DFT results

Ni3Ag4 (I4/mmm) / EAM (force field) / shear modulus (Hill average) 37.35 GPa / Young's modulus (Hill average) 100.8 GPa / elastic constant C11 163.1 GPa / elastic constant C12 66.07 GPa / elastic constant C13 102.9 GPa / elastic constant C33 138.0 GPa
6H-carborundum, initially P63mc / DFT-LDA / shear modulus (Hill average) 191.5 GPa / Young's modulus (Hill average) 448.9 GPa / elastic constant C11 508.1 GPa / elastic constant C12 118.2 GPa / elastic constant C13 59.48 GPa; vs experiment: shear modulus = 183 GPa (α (mainly 6H), ceramic, pressureless sintered with B, residual graphite, density 3.163 g/cm3, ultrasonic wave speeds), Young's modulus = 450 GPa (6H, approximate value), C11 = 500 GPa (6H, single crystal, 298 K, mixed polytype specimen, predominantly 6H), C12 = 92 GPa (6H, 300 K, ultrasonic resonance), C13 = 52 GPa (6H)
hexagonal cadmium(II) selenide / DFT (PBEsol) / shear modulus (Hill average) 14.95 GPa / Young's modulus (Hill average) 40.91 GPa / elastic constant C11 72.70 GPa / elastic constant C12 44.10 GPa / elastic constant C13 37.49 GPa; vs experiment: shear modulus = 15.3 GPa, Young's modulus = 50 GPa, C11 = 74.6 GPa, C12 = 45.2 GPa (single crystal, 298 K), C13 = 38.9 GPa (hexagonal, single crystal, 298 K)
BaLaBi2Sb2 (Cm) / PET-OMAD-S (machine-learned potential) / shear modulus (Hill average) 17.51 GPa / Young's modulus (Hill average) 45.48 GPa
Y6InC2Pb (P4/mmm) / PET-OMAD-S (machine-learned potential) / shear modulus (Hill average) 66.16 GPa / Young's modulus (Hill average) 154.8 GPa / elastic constant C11 177.2 GPa / elastic constant C12 28.52 GPa / elastic constant C13 28.63 GPa / elastic constant C33 176.6 GPa
MgCdZn3S5 (R3m) / MACE-MPA-0+D3(BJ) (machine-learned potential) / shear modulus (Hill average) 22.11 GPa / Young's modulus (Hill average) 59.92 GPa / elastic constant C11 107.2 GPa / elastic constant C12 51.42 GPa / elastic constant C13 44.84 GPa / elastic constant C33 124.3 GPa
Ga3P2As (P3m1) / PET-OMAD-S (machine-learned potential) / shear modulus (Hill average) 42.31 GPa / Young's modulus (Hill average) 106.4 GPa / elastic constant C11 137.8 GPa / elastic constant C12 46.08 GPa / elastic constant C13 35.96 GPa / elastic constant C33 147.7 GPa
ordered AlP0.25As0.75 (Pmm2), in the Ga4PAs3 lattice / DFT (PBEsol) / shear modulus (Hill average) 41.05 GPa / Young's modulus (Hill average) 105.2 GPa / Poisson's ratio (Hill average) 0.281 / longitudinal speed of sound in a polycrystal 6.268 km/s / transverse speed of sound in a polycrystal 3.458 km/s
indium(III) phosphide (P6_3mc), in the InAs lattice / DFT (PBE) (remark: doubtful) / shear modulus (Hill average) 26.90 GPa / Young's modulus (Hill average) 63.29 GPa / elastic constant C11 71.33 GPa / elastic constant C12 17.47 GPa / elastic constant C13 8.74 GPa / elastic constant C33 80.71 GPa; vs experiment: unstrained InP (F-43m): shear modulus = 33 GPa; unstrained InP (zincblende, F-43m): Young's modulus = 92 GPa (single crystal, 300 K, any direction within (111) plane, derived from measured elastic constants, ultrasound velocity)
HfZrGe2O8 (I-4) / MACE-MPA-0 (machine-learned potential) / shear modulus (Hill average) 90.44 GPa / Young's modulus (Hill average) 237.3 GPa / elastic constant C11 388.7 GPa / elastic constant C12 148.1 GPa / elastic constant C13 135.1 GPa / elastic constant C33 297.2 GPa
B3 zirconium monocarbide / r2SCAN+rVV10 / shear modulus (Hill average) 40.21 GPa / Young's modulus (Hill average) 111.0 GPa / elastic constant C11 184.0 GPa / elastic constant C12 139.3 GPa / elastic constant C44 59.55 GPa; vs experiment: ZrC (Fm-3m): shear modulus = 172 GPa (single crystal, 298 K); ZrC (cubic, Fm-3m): Young's modulus = 382 GPa (293 K)
LaLuAl2O6 (P4/mmm) / SevenNet-0 (machine-learned potential) / shear modulus (Hill average) 108.8 GPa / Young's modulus (Hill average) 275.8 GPa / elastic constant C11 333.2 GPa / elastic constant C12 135.7 GPa / elastic constant C13 124.3 GPa / elastic constant C33 347.5 GPa